Formula & Space group & Case & Functional & Remark & Result & expt. \\
\hline
cubic Laves phase ZrMo$_{2}$ & - & - & r²SCAN & - & mean density of states in a window of roughly ±0.2 eV centred on E$_{F}$ 0.518 states/eV per atom & - \\
La2Rh4FeP3 & P-4m2 & - & revTPSS & - & mean density of states in a window of roughly ±0.2 eV centred on E$_{F}$ 0.569 states/eV per atom; spin polarization near the Fermi level -8.41 %; largest local spin magnetic moment μ$_{spin}$ 2.708 μB & - \\
CoCuSb$_{3}$ & P6$_{3}$mc, no. 186 & - & vdW-DF-C09 & - & mean density of states in a window of roughly ±0.2 eV centred on E$_{F}$ 0.641 states/eV per atom & - \\
ε-Ti$_{2}$N & P4$_{2}$/mnm, no. 136 & - & r²SCAN+D3(BJ) & - & mean density of states in a window of roughly ±0.2 eV centred on E$_{F}$ 0.445 states/eV per atom & - \\
WTaTe$_{4}$ & Cmm2, no. 35 & - & r²SCAN+rVV10 & - & mean density of states in a window of roughly ±0.2 eV centred on E$_{F}$ 0.488 states/eV per atom & - \\
Co2Pt4AuPd & P4mm & - & HSE & - & mean density of states in a window of roughly ±0.2 eV centred on E$_{F}$ 0.441 states/eV per atom; spin polarization near the Fermi level -16.93 %; largest local spin magnetic moment μ$_{spin}$ 2.416 μB & - \\
TiBiO3 & Pm-3m & - & GGA-PBEsol & - & mean density of states in a window of roughly ±0.2 eV centred on E$_{F}$ 0.451 states/eV per atom & - \\
Zr2PdAg3Al2 & P3m1 & - & HSEsol & - & mean density of states in a window of roughly ±0.2 eV centred on E$_{F}$ 0.332 states/eV per atom & - \\
NiIr$_{2}$Ge$_{2}$ & P4/mbm, no. 127 & under an applied pressure of 5 GPa & GGA-PBEsol & - & mean density of states in a window of roughly ±0.2 eV centred on E$_{F}$ 0.505 states/eV per atom & - \\
WSnS4 & Cm & - & TASK & - & mean density of states in a window of roughly ±0.2 eV centred on E$_{F}$ 0.216 states/eV per atom & - \\
Cs$_{2}$IrF$_{6}$ & Fm$\bar{3}$m, no. 225 & +2% biaxial strain parallel to (111) & r²SCAN & doubtful & mean density of states in a window of roughly ±0.2 eV centred on E$_{F}$ 0.913 states/eV per atom; E$_{strained}$ − E$_{unstrained}$ 0.710 meV atom⁻¹ & - \\
Pt3GeS4 & Pmm2 & on the lattice of Ni3GeS4 & HISS & - & mean density of states in a window of roughly ±0.2 eV centred on E$_{F}$ 0.317 states/eV per atom & - \\
Ca$_{2}$Ni$_{3}$P & R$\bar{3}$m, no. 166 & - & GGA-PBEsol & - & mean density of states in a window of roughly ±0.2 eV centred on E$_{F}$ 0.542 states/eV per atom & - \\
Hf$_{2}$VGe$_{2}$ & P4/mbm, no. 127 & - & LDA & - & mean density of states in a window of roughly ±0.2 eV centred on E$_{F}$ 0.533 states/eV per atom & - \\
Hf4AlC2Se & P-6m2 & -0.75% biaxial strain in the (0001) plane & optB88-vdW & - & mean density of states in a window of roughly ±0.2 eV centred on E$_{F}$ 0.202 states/eV per atom & - \\
WInO$_{4}$ & Cmmm, no. 65 & uniaxial [010] strain of -1% & GGA-PBEsol & - & mean density of states in a window of roughly ±0.2 eV centred on E$_{F}$ 0.213 states/eV per atom; E$_{strained}$ − E$_{unstrained}$ 1.112 meV atom⁻¹; longitudinal stress in uniaxial tension (+) or compression (−) -2.715 GPa & - \\
Ta3Cr5 & P4/mmm & - & GGA-PBEsol & - & mean density of states in a window of roughly ±0.2 eV centred on E$_{F}$ 0.607 states/eV per atom & - \\
RbAg$_{3}$I$_{6}$ & Cmmm, no. 65 & - & r²SCAN & - & mean density of states in a window of roughly ±0.2 eV centred on E$_{F}$ 0.375 states/eV per atom & - \\
InGa2 & I4/mmm & - & WC & - & mean density of states in a window of roughly ±0.2 eV centred on E$_{F}$ 0.411 states/eV per atom; mean Fermi velocity ⟨v$_{F}$⟩ 13.54 10⁵ m/s & - \\
WPd$_{4}$ & I4/m, no. 87 & - & GGA-PBEsol & doubtful: the average over energy may be far from the value at the Fermi level itself, and can even change the other way & mean density of states in a window of roughly ±0.2 eV centred on E$_{F}$ 0.746 states/eV per atom & - \\
TaS$_{2}$ & Fmm2, no. 42 & - & rev-vdW-DF2 & - & mean density of states in a window of roughly ±0.2 eV centred on E$_{F}$ 0.770 states/eV per atom; mean Fermi velocity ⟨v$_{F}$⟩ 2.652 10⁵ m/s & - \\
PdPtNi2Ge2 & P4mm & - & vdW-DF2 & - & mean density of states in a window of roughly ±0.2 eV centred on E$_{F}$ 0.207 states/eV per atom & - \\
Ce$_{4}$CuPt$_{3}$In$_{2}$ & Amm2, no. 38 & - & WC & - & mean density of states in a window of roughly ±0.2 eV centred on E$_{F}$ 1.924 states/eV per atom & - \\
V$_{3}$Cr$_{2}$ & I4/mmm, no. 139 & - & r²SCAN & - & mean density of states in a window of roughly ±0.2 eV centred on E$_{F}$ 1.163 states/eV per atom & - \\
TaCu$_{2}$Al & P4/mmm, no. 123 & - & r²SCAN & doubtful & mean density of states in a window of roughly ±0.2 eV centred on E$_{F}$ 0.440 states/eV per atom & - \\
Ti2SnSe6 & P-31m & - & TPSS & - & mean density of states in a window of roughly ±0.2 eV centred on E$_{F}$ 0.317 states/eV per atom & - \\
Zr3TiC2Ga2 & P3m1 & - & GGA-PBEsol & - & mean density of states in a window of roughly ±0.2 eV centred on E$_{F}$ 0.356 states/eV per atom; G$_{Hill}$ 96.84 GPa; Hill Young's modulus E$_{H}$ 235.4 GPa; stiffness matrix element C11 285.1 GPa; stiffness matrix element C12 72.79 GPa; stiffness matrix element C13 72.42 GPa & - \\
AlB2-type CrB$_{2}$ & P6/mmm, no. 191 & -1.5% biaxial strain parallel to (0001) & PBEsol+SOC & - & mean density of states in a window of roughly ±0.2 eV centred on E$_{F}$ 0.732 states/eV per atom; largest local spin magnetic moment μ$_{spin}$ 0.747 μB; maximum absolute site-resolved orbital moment m$_{orb}$ 0.007 μB & CrB2 (P6/mmm): ordered moment 0.5 μB (for Cr, in a cycloidal order, by neutron scattering, on a very thin sample) \\
Ba$_{2}$IrO$_{4}$ & I4/mmm, no. 139 & ε$_{biax}$ = +1.6% in the (100) plane, all other strains zero & HSE & - & mean density of states in a window of roughly ±0.2 eV centred on E$_{F}$ 0.380 states/eV per atom; E$_{strained}$ − E$_{unstrained}$ 5.592 meV atom⁻¹; mean in-plane normal stress in the tension-positive convention 3.271 GPa & - \\
MgPt$_{2}$Al & P4/mmm, no. 123 & - & MS0 & - & mean density of states in a window of roughly ±0.2 eV centred on E$_{F}$ 0.244 states/eV per atom; mean Fermi velocity ⟨v$_{F}$⟩ 8.423 10⁵ m/s & - \\
Mn$_{2}$Fe$_{3}$Pt$_{2}$Ni$_{3}$ & P4/mmm, no. 123 & - & v2-sregTM & doubtful & mean density of states in a window of roughly ±0.2 eV centred on E$_{F}$ 0.651 states/eV per atom; spin polarization near the Fermi level -4.07 %; largest local spin magnetic moment μ$_{spin}$ 3.456 μB & - \\
ZrTiSe$_{2}$Te$_{2}$ & P$\bar{3}$m1, no. 164 & - & HSE & - & mean density of states in a window of roughly ±0.2 eV centred on E$_{F}$ 0.277 states/eV per atom & - \\